Simulation summary

## kotulskite (PdTe) (P63/mmc), -1.2% uniaxial strain along [1-100]
v2-sregTM results
density of states within about 0.2 eV of the Fermi level: 0.528 states/eV per atom
mean Fermi velocity: 5.579 10⁵ m/s

## RbTl2NbSe4 (I-42m)
TPSS results
energy of formation: -0.78 eV per atom

## LaMgSn2 (P4/mmm)
rev-vdW-DF2 results
volume: 26.7 Å³ per atom

## Al2As2BP (Immm)
DFT-PBEsol results
volume: 15.6 Å³ per atom

## Bi2CaHfO6 (R3), -3.6% biaxial strain parallel to (0001)
DFT-HSE06 results
lattice constant a: 5.717 Å
lattice constant c: 15.38 Å
density: 8.385 g/cm³
mean distance to the nearest neighbour: 2.139 Å
shortest distance from Bi to its first shell of neighbours: 2.241 Å
longest distance from Bi to its first shell of neighbours: 2.529 Å

## GeLaPRu2 (I4mm), +1% biaxial strain parallel to (001)
DFT-HSE06 results
remark: without LO-TO splitting
top optical phonon: 351 cm⁻¹

## CdPPt5 (P4/mmm), at the lattice parameters of MgPt5P
DFT-PBEsol results
calculated band gap: 0.00 eV

## VPtGa (F-43m)
DFT-r2SCAN results
bulk modulus: 175 GPa

## Nb4NiPd3Ta4 (I4mm)
DFT-r2SCAN results
remark: without LO-TO splitting
top optical phonon: 254 cm⁻¹

## F6HfKTl (P312)
DFT-r2SCAN results
energy of formation: -3.38 eV per atom

## ordered HfSn0.5Si0.5O4 (I-4m2)
revTPSS results
remark: doubtful: the cell and its end members may not have kept one structure
energy of mixing from HfSiO4 and HfSnO4 in the I41/amd structure: 38.76 meV/atom

## Li2S4SiSr (I-42m)
DFT-PBEsol results
elastic constant C13: 30.96 GPa
elastic constant C33: 60.57 GPa
elastic constant C44: 26.63 GPa
Poisson's ratio (Hill average): 0.265
longitudinal speed of sound in a polycrystal: 5.476 km/s
transverse speed of sound in a polycrystal: 3.095 km/s

## MgGa2SnN4 (I-42m)
DFT (LDA) results
volume: 12.3 Å³ per atom

## L12 Ni3Sn, -0.8% uniaxial deformation along [001]
HISS results
density of states within about 0.2 eV of the Fermi level: 0.300 states/eV per atom
mean Fermi velocity: 3.281 10⁵ m/s
energy relative to the unstrained cell: 0.392 meV/atom
uniaxial stress, positive in tension: -1.298 GPa

## Al2GaSb3 (P3m1)
DFT-PBEsol results
volume: 29.1 Å³ per atom

## HgLi2Se2SiTe2 (Fmm2)
DFT-PBEsol results
remark: doubtful
hole mass (harmonic mean over directions): 0.676 m_e

## K2SrSnS4 (I-42m), -4.5% biaxial strain in the (001) plane
WC results
calculated band gap: 2.22 eV

## GePb4Te5 (I4/mmm)
DFT-HSE06 results
density: 7.714 g/cm³
mean distance to the nearest neighbour: 3.136 Å
lattice constant a: 4.546 Å
lattice constant c: 32.08 Å
mean distance from the Ge site to its 6 nearest neighbours: 3.148 Å

## T′-lanthanum copper oxide
CHGNet 0.3.0 (machine-learned potential) results
volume: 14.6 Å³ per atom
observed: La2CuO4 (Cmce): volume = 13.63 Å³/atom (diffraction)

## BeMg3Te4 (Cm), -1.5% uniaxial strain along [010]
PET-OMAD-S (machine-learned potential) results
volume: 30.0 Å³ per atom

## ordered ScTe0.5S0.5 (R3m), -1% biaxial strain parallel to (11-20)
DFT-r2SCAN results
mean Fermi velocity: 2.745 10⁵ m/s
energy relative to the unstrained cell: 2.425 meV/atom
mean in-plane stress, positive in tension: -1.857 GPa

## ZnCd4S2Te3 (R3m)
PET-MAD-S 1.6 (machine-learned potential) results
energy of formation: -0.65 eV per atom

## Al3Ti2 (P4/m)
DFT-PBEsol results
density of states within about 0.2 eV of the Fermi level: 0.616 states/eV per atom
shear modulus (Hill average): 83.01 GPa
Young's modulus (Hill average): 201.2 GPa
elastic constant C11: 211.2 GPa
elastic constant C12: 62.98 GPa
elastic constant C13: 79.02 GPa

## CSSc2 (R3m)
SevenNet-0 (machine-learned potential) results
bulk modulus: 112 GPa